Calculations on Be11CsHf12Te12V (space group Cm) with r2SCAN+rVV10 yield a largest atomic magnetic moment of 1.31 Bohr magnetons, a saturation magnetization of 0.00 T, a magnitude of the spin polarisation P at the Fermi energy of 0.00 % and a magnetic energy difference ΔE = E_other − EFM (lowest-energy other order) of -71 meV per magnetic atom. With a learned potential, on slabs that it relaxed and DFT didn't, we obtain for C3In2Ta2Zr2 (space group P-3m1) an area-weighted surface energy of the Wulff shape (MLIP-relaxed slabs, no DFT relaxation) of 1.20 J/m², a percentage area of the dominant form in the equilibrium habit, from slabs optimised with a machine-learned interatomic potential and not DFT of 54 %, an equilibrium crystal shape (ECS) flatness (slabs relaxed by ML potential, not DFT) of 2.12, an elongation of the equilibrium crystal shape from slabs relaxed with a machine-learned potential rather than DFT of 1 and an equilibrium morphology sphericity (slabs optimised by ML potential, not by DFT) of 0.77. Calculations on PdRh7TeZn6 (space group P3m1) with r2SCAN yield a G of 62 GPa and an E of 166 GPa. Calculations on CuCrO4 (cupric chromate) (space group Cmcm) with r2SCAN+rVV10 yield a ρ_calc of 4.36 g cm⁻³, an energy relative to competing phases of 8 meV atom⁻¹ and a cohesive energy (E_coh) of 4.68 eV per atom. With r2SCAN, we obtain for Bi3S2Se2(111) surface (space group C2/m) (remark: on the BiSeS side of (111), O nearest to Bi, H to S) a dissociative adsorption barrier of gas-phase H2O (r2SCAN) of 0.17 eV. Calculations on In4Ni8TaTe8(0001) surface (space group P63/mmc) with r2SCAN (remark: on (0001), next to Ta) yield a dissociative adsorption barrier of gas-phase CH4 (r2SCAN) of 0.34 eV, a CH4 dissociation barrier relative to the adsorbed molecule at the r2SCAN level of 0.84 eV, a r²SCAN transition state energy for dissociative chemisorption of CH4 of 0.34 eV and an E_ads(dissociated CH4, adjacent fragments, r2SCAN) of -0.76 eV. With HSE06, we obtain for AgAsO3 (space group P6322) a theoretical band gap of 2.2 eV. Calculations on AlNaTe2 (space group Pna21) (against: water) with G0W0 from r2SCAN yield a theoretical electronic energy gap Eg in the G0W0 approximation of 3.74 eV. Calculations on Ba3Sb3Sc (space group Cmce) with r2SCAN+rVV10 yield a net spin moment of 0.0 Bohr magnetons per atom. With r2SCAN+rVV10, we obtain for AcCu3(110) surface (space group Pnma) a γ_surf of 1.1 J/m². Calculations on AlLaLiNd3O8 (space group Amm2) with r2SCAN yield a ΔHf of -3.4 eV per atom. Calculations on K2VSbSe2S3 (space group P21/m) with r2SCAN+rVV10 yield a compression modulus of 16 GPa. With r2SCAN, we obtain for Co4GeMn4Ni4Si3 (space group P-43m) a V/N of 12 Å³ per atom. Calculations on Al2Cu2O5(101) surface (space group Pna21) with r2SCAN+U (remark: may be polar) yield a γ_surf of 1.5 J/m². With HSE06, we obtain for Ir2P2Sr (space group Pnma) a theoretical band gap of 0.0 eV. With r2SCAN, we obtain for Pb6Zr15N10 (space group P-3m1) a ΔHf of -1.3 eV per atom. Calculations on HfRaSe3 (space group C2/m) with r2SCAN yield a net spin moment of 0.0 Bohr magnetons per atom. With r2SCAN, we obtain for Sc3CuZn2N (space group Imma) a net spin moment of 0.0 Bohr magnetons per atom. With HSE06, we obtain for AlGaO3 (space group Pna21) a theoretical smallest valence-to-conduction band separation at the same k-point of 5.45 eV and a theoretical band-gap energy (incl. SOC) of 5.45 eV. In the lab, AlGaO3 (alloy, R-3c) shows a band gap of 6.45 eV (film, XPS energy-loss onset). With r2SCAN, we obtain for AlCd3Cu8MoS4Se12Sn3 (space group Pm) a ΔHf of -0.5 eV per atom. With r2SCAN, we obtain for the (10-11) surface of Pd3Se2 (space group R32) (remark: on (10−11), next to Pd) a dissociative adsorption barrier of gas-phase CH4 (r2SCAN) of 1.45 eV, a CH4 dissociation barrier relative to the adsorbed molecule at the r2SCAN level of 1.55 eV, a r²SCAN transition state energy for dissociative chemisorption of CH4 of 1.45 eV and an E_ads(dissociated CH4, adjacent fragments, r2SCAN) of 1.14 eV. With PBEsol, we obtain for GeNiV6 (space group Pm-3) (remark: the magnetic order is undecided) a net spin moment of 0.2 Bohr magnetons per atom. With r2SCAN, we obtain for LaSi2TeY2(001) surface (space group Pmmn) a γ_surf of 0.2 J/m². Calculations on Fe3NiO8Zn2 (space group C2/m) with r2SCANh yield a ΔHf of -1.7 eV per atom. Calculations on Cu2K2PtS4 (space group C2/m) with r2SCAN yield a G of 27 GPa and an E of 70 GPa. With r2SCAN, against HSE06's band edges, we obtain for interstitial hydrogen (H_{i}) in MoN2P2W (space group Pmc21) a donor ionization energy of 0.08 eV, a defect acceptor level above the valence band edge of 1.46 eV, a distance of the deepest charge transition level from the closer band edge of 0.08 eV and an E_f(H_i⁺, EF = E_VBM) of 1.39 eV. Calculations on the (13-41) surface of Li12BiNb3O16 (space group R3m) with r2SCAN yield a γ_surf of 0.8 J/m². Calculations on Ga2O4Sn (space group Ama2) with r2SCAN yield a V/N of 15 Å³ per atom. With r2SCAN, we obtain for Be4C5Si3 (space group I-4m2) a net spin moment of 0.0 Bohr magnetons per atom. Calculations on Ba2HfTe4 (space group Pbam) with HSE06 yield a theoretical smallest valence-to-conduction band separation at the same k-point of 1.05 eV and a theoretical band-gap energy (incl. SOC) of 0.84 eV. Calculations on La3RuPt2In3 (space group P-6) with r2SCAN yield a ρ_calc of 9.77 g cm⁻³, an energy relative to competing phases of 34 meV atom⁻¹, a cohesive energy (E_coh) of 4.94 eV per atom and a total DOS at the Fermi energy of 0.66 per eV per atom. Calculations on Ni5Pd4Zr3 (space group C2/m) with r2SCAN yield a ΔHf of -0.6 eV per atom.